Calculations on VNbC in P3m1, no. 156 with GGA-PBEsol (remark: without LO-TO splitting) yield a highest phonon wavenumber at q = 0 (without LO–TO splitting) of 654 cm^-1.

Calculations on CuBr in P63mc with PET-OMAD-S (machine-learned potential) (remark: without LO-TO splitting) yield a highest phonon wavenumber at q = 0 (without LO–TO splitting) of 181 cm^-1. As measured, CuBr (F-43m) has a highest zone-centre phonon of 135 cm⁻¹ (77 K, inelastic neutron scattering).